Simulation summary

- monoclinic PdTaNbSe6 (space group Cm, no. 8), nanosheet, 2-layer-thick film: PBE workfunction 5.22 eV
- Cd2Zn2SnGe3O12 (space group R3): PBEsol reciprocal of the direction-averaged inverse hole effective mass 3.106 m0, ΔE_mix vs. R3 CdZnSn2O6 and R3 CdZnGe2O6 12.13 meV/atom
- trigonal ordered GaTe0.5Se0.5 (space group P3m1, no. 156), nanosheet, 2-layer-thick film: PBE+D3(BJ) E_vac − E_VBM 4.95 eV
- matlockite-type SrFI: PBE+D3(BJ) wavenumber of the lowest-lying optical phonon at the Brillouin zone centre (negative if imaginary) 61.58 cm-1
- anatase-type ZrO2 (space group I41/amd), (110) surface, 5.6 Å film: LDA E_vac − E_VBM 6.93 eV
- hexagonal BN (space group P-6m2, no. 187), nanosheet, 1-layer-thick film: PBE0@PBE CBM depth below vacuum 0.68 eV [experimental value: BN (cubic, F-43m): electron affinity -0.3 eV]
- monoclinic SnSSe (space group C2/m, no. 12), nanosheet, 1-layer-thick film: PET-OMAD-S+D3(BJ) (machine-learned potential) cleaving energy 0.52 J m⁻²
- monoclinic PbGeSi6C6Sn2 (space group Pm, no. 6): rVV10 density of electronic states g(E) within roughly 0.4 eV on either side of the Fermi level 0.165 states/eV per atom
- orthorhombic NaHg(001) slab (space group Cmcm, no. 63), film 10.7 angstroms in thickness: PBEsol+D3(BJ) (remark: doubtful: it includes the strain energy of another functional's geometry) surface energy per unit area 0.65 J m⁻²
- trigonal ordered MoS1.25Se0.25Te0.5 (space group P3m1, no. 156), point defect Te_i[0], 36-atom cell, μi = μi(pure element): rev-vdW-DF2 E_f 2.36 eV
- B20 PtAl (space group P213, no. 198), point defect Al_Pt[0], 32 atoms per supercell: PBE average outward displacement of the defect's nearest neighbors 0.125 Å, maximum displacement of a host atom from its unrelaxed position 0.142 Å
- rhombohedral ordered In0.8Ga0.2Sb (space group R3m, no. 160), point defect Ga_i[0], 30 atoms per supercell: r2SCAN (remark: doubtful) density of electronic states g(E) within roughly 0.4 eV on either side of the Fermi level 0.129 states/eV per atom
- orthorhombic ordered Ge0.5Si0.5O2 (space group Pmmm, no. 47), point defect Va_Si[0] (site 1 of 2), 36 atoms per supercell: PBEsol (remark: doubtful: the moment doesn't fit the electron count, so bands are partly filled on this k-mesh) total spin moment ms of the cell 3.86 Bohr magnetons, largest atomic spin magnetic moment 0.404 Bohr magnetons
- MoAl5 (space group P6322), neutral Al vacancy (site 3 of 3), 36-atom cell: r2SCAN average outward displacement of the defect's nearest neighbors -0.019 Å, maximum displacement of a host atom from its unrelaxed position 0.127 Å
- orthorhombic C (space group Fmmm, no. 69), point defect N_C, site fraction 1/48: r2SCAN+rVV10 a 2.452 Å, unit-cell edge length b 4.247 Å, mean distance between the dopant and its 3 nearest neighbours 1.404 Å
- monoclinic ordered Sb2S1.5Te1.5(010) slab (space group Cm, no. 8), film 4.1 angstroms in thickness: PBEsol CBM depth below vacuum 3.66 eV
- tetragonal Ti2AgIn(110) slab (space group P4mm, no. 99), film 7.0 angstroms in thickness: revPBE density of electronic states g(E) within roughly 0.2 eV on either side of the Fermi level 1.390 states/eV per atom
- Co2GeSi (space group P21), (100) surface, 9.1 Å film: PBE average nearest-neighbour interatomic distance 2.339 Å, film thickness t from the outermost nuclear positions 7.799 Å, minimum interatomic distance 2.285 Å
- GaAs: PBEsol average volume per atom 22.7 A^3/atom [experimental value: volume 22.59 Å³/atom (diffraction)]
- rhombohedral ScCl3 (space group R-3, no. 148), point defect Te_Cl, +1.5% (0001) epitaxial strain, dopant fraction 1/24: PBE+D3(BJ) total spin moment ms of the cell 1 Bohr magnetons, largest atomic spin magnetic moment 0.457 Bohr magnetons
- PtCu3 (space group Pm-3m), (111) surface, 8.6 Å film: PBEsol density of electronic states g(E) within roughly 0.2 eV on either side of the Fermi level 0.386 states/eV per atom
- zinc-blende GeC, point defect Ga_Ge, site fraction 1/16: r2SCAN (remark: doubtful) mean distance between the dopant and its 4 nearest neighbours 2.021 Å
- CaCu5-type YNi5: PBE enthalpy of formation -0.34 eV atom⁻¹ [experimental value: formation enthalpy -204 kJ/mol (298 K, aluminium solution calorimetry)]
- FeNiB2 (space group Pmn21), (100) surface, 4.6 Å film: PBE (remark: doubtful) surface energy per unit area 2.95 J m⁻²